Formula	Symmetry	Case	Theory	Remark	Result	experimental value
Cu2Al3	P-3m1	-	r2SCAN meta-GGA	-	density of electronic states g(E) within roughly 0.2 eV on either side of the Fermi level 0.214 states/eV per atom	-
TiAl3-type TaGa3	-	+2% equibiaxial strain in (001)	GGA-PBE	-	density of electronic states g(E) within roughly 0.2 eV on either side of the Fermi level 0.232 states/eV per atom; total energy per atom referenced to zero strain 12.11 meV atom⁻¹; mean in-plane normal stress in the tension-positive convention 5.084 GPa	-
Ga2NP	R3m	at 9 GPa	DFT-LDA	-	density of electronic states g(E) within roughly 0.2 eV on either side of the Fermi level 0.073 states/eV per atom	-
IrWO5	I4mm	-	GGA-PBEsol	-	density of electronic states g(E) within roughly 0.2 eV on either side of the Fermi level 0.638 states/eV per atom	-
C15 YIr2	Fd-3m	-	r2SCAN meta-GGA	-	density of electronic states g(E) within roughly 0.2 eV on either side of the Fermi level 0.570 states/eV per atom; Tm 2581 K	-
cubic CaC6	Pm-3m	in the CaB6 lattice	DFT-LDA	-	density of electronic states g(E) within roughly 0.2 eV on either side of the Fermi level 0.513 states/eV per atom	-
rock-salt ScN	Fm-3m	on the lattice of HfN	GGA-PBE	-	density of electronic states g(E) within roughly 0.2 eV on either side of the Fermi level 0.021 states/eV per atom; G_VRH 149.3 GPa; E_Hill 354.4 GPa; stiffness matrix element C11 359.2 GPa; stiffness matrix element C12 103.4 GPa; stiffness matrix element C44 165.6 GPa	-
tetragonal Ba2AlPSe6	P4/mmm	-	GGA-PBE	-	density of electronic states g(E) within roughly 0.2 eV on either side of the Fermi level 0.618 states/eV per atom	-
cubic Zr4CN3	Pm-3m	-4.5% equibiaxial strain in (001)	GGA-PBEsol	-	density of electronic states g(E) within roughly 0.2 eV on either side of the Fermi level 0.266 states/eV per atom; mean in-plane normal stress in the tension-positive convention -37.81 GPa	-
hexagonal GeTe	P63/mmc	-	DFT-LDA	doubtful	density of electronic states g(E) within roughly 0.2 eV on either side of the Fermi level 0.170 states/eV per atom	-
rhombohedral GaAlNSb	R3m	at 8 gigapascals	PBE+D4	doubtful: the k-mesh, or the interpolation on it, may be too coarse	density of electronic states g(E) within roughly 0.2 eV on either side of the Fermi level 0.251 states/eV per atom; ⟨vF⟩ 8.714 10⁵ m/s	-
hexagonal Ba3Hg3As2P	P-6	-	DFT-LDA	-	density of electronic states g(E) within roughly 0.2 eV on either side of the Fermi level 0.428 states/eV per atom	-
NbWSe3S	-	sheet, +0.8% biaxial strain in its plane	GGA-PBE	-	density of electronic states g(E) within roughly 0.2 eV on either side of the Fermi level 0.582 states/eV per atom	-
rhombohedral Co3Mn2S2	R-3m	-	DFT-LDA	-	density of electronic states g(E) within roughly 0.2 eV on either side of the Fermi level 0.811 states/eV per atom; degree of spin polarisation around EF 58.17 %; highest spin moment of any atom 3.369 μB	-
rhombohedral Co2AgCu2	R-3m	-	PW91	-	density of electronic states g(E) within roughly 0.2 eV on either side of the Fermi level 0.545 states/eV per atom; degree of spin polarisation around EF -45.76 %; highest spin moment of any atom 1.690 μB	-
rhombohedral BaTiO2	R3m	-	GGA-PBE	-	density of electronic states g(E) within roughly 0.2 eV on either side of the Fermi level 0.659 states/eV per atom; ⟨vF⟩ 2.312 10⁵ m/s; degree of spin polarisation around EF 19.46 %; highest spin moment of any atom 0.307 μB	-
trigonal ReRu	P3m1	-	GGA-PBEsol	-	density of electronic states g(E) within roughly 0.2 eV on either side of the Fermi level 0.752 states/eV per atom	-
WSn3S7Se	-	sheet	GGA-PBE	-	density of electronic states g(E) within roughly 0.2 eV on either side of the Fermi level 0.364 states/eV per atom; in-plane ⟨Y2D⟩ 56.56 N/m	-
rhombohedral KMoSO	R3m	-	WC	-	density of electronic states g(E) within roughly 0.2 eV on either side of the Fermi level 0.445 states/eV per atom; ⟨vF⟩ 4.377 10⁵ m/s	-
FeB-type TiSi	Pnma	-2% uniaxial strain along [100]	GGA-PBE	-	density of electronic states g(E) within roughly 0.2 eV on either side of the Fermi level 0.305 states/eV per atom; total energy per atom referenced to zero strain 3.088 meV atom⁻¹; stress along the uniaxial loading direction (positive for tension) -3.444 GPa	-
trigonal ordered Ta0.5Nb0.5P	P3m1	-	DFT-LDA	doubtful	density of electronic states g(E) within roughly 0.2 eV on either side of the Fermi level 0.401 states/eV per atom	-
orthorhombic TaRuPtCo	Pmmm	at 7.5 gigapascals	WC	-	density of electronic states g(E) within roughly 0.2 eV on either side of the Fermi level 0.670 states/eV per atom; ⟨vF⟩ 3.817 10⁵ m/s	-
PbCuOS	Pmmm	-	r2SCAN meta-GGA	-	density of electronic states g(E) within roughly 0.2 eV on either side of the Fermi level 0.332 states/eV per atom; ⟨vF⟩ 5.364 10⁵ m/s	-
B2 RuAl	-	+3% equibiaxial strain in (001)	r2SCAN meta-GGA	-	density of electronic states g(E) within roughly 0.2 eV on either side of the Fermi level 0.752 states/eV per atom; ⟨vF⟩ 5.753 10⁵ m/s; total energy per atom referenced to zero strain 25.55 meV atom⁻¹; mean in-plane normal stress in the tension-positive convention 10.16 GPa	-
NiGa2SnO6	P-6m2	-	optB88-vdW	-	density of electronic states g(E) within roughly 0.2 eV on either side of the Fermi level 0.127 states/eV per atom	-
Sr2NbTiO6	P4/mmm	at 2 GPa	GGA-PBE	-	density of electronic states g(E) within roughly 0.2 eV on either side of the Fermi level 0.188 states/eV per atom	-
rhombohedral PtNi3Ga4	R3	-	MS2	-	density of electronic states g(E) within roughly 0.2 eV on either side of the Fermi level 0.313 states/eV per atom	-
trigonal Ag2PdGe	P3m1	at 5 gigapascals	vdW-DF2	doubtful: the k-mesh, or the interpolation on it, may be too coarse	density of electronic states g(E) within roughly 0.2 eV on either side of the Fermi level 0.415 states/eV per atom; ⟨vF⟩ 7.187 10⁵ m/s	-
tetragonal WSi2	I4/mmm	-2.25% equibiaxial strain in (100)	AM05	-	density of electronic states g(E) within roughly 0.2 eV on either side of the Fermi level 0.093 states/eV per atom; total energy per atom referenced to zero strain 25.16 meV atom⁻¹; mean in-plane normal stress in the tension-positive convention -13.54 GPa	-
PdPtGeSi	P4mm	-	GGA-PBEsol	doubtful: the run may have ended in a false, metastable or unconverged electronic or spin state	density of electronic states g(E) within roughly 0.2 eV on either side of the Fermi level 0.540 states/eV per atom; ⟨vF⟩ 3.369 10⁵ m/s	-
CoPd	P4/mmm	+2% biaxial strain in the (001) plane	r2SCAN meta-GGA	-	density of electronic states g(E) within roughly 0.2 eV on either side of the Fermi level 1.231 states/eV per atom; ⟨vF⟩ 3.035 10⁵ m/s; degree of spin polarisation around EF -80.74 %; highest spin moment of any atom 2.173 μB	unstrained Co0.5Pd0.5 (alloy, Fm-3m): ordered moment = 1.97 μB (for Co, magnetic diffuse neutron scattering)
orthorhombic In3Sb	Pmm2	-	r2SCAN meta-GGA	-	density of electronic states g(E) within roughly 0.2 eV on either side of the Fermi level 0.462 states/eV per atom; ⟨vF⟩ 8.878 10⁵ m/s	-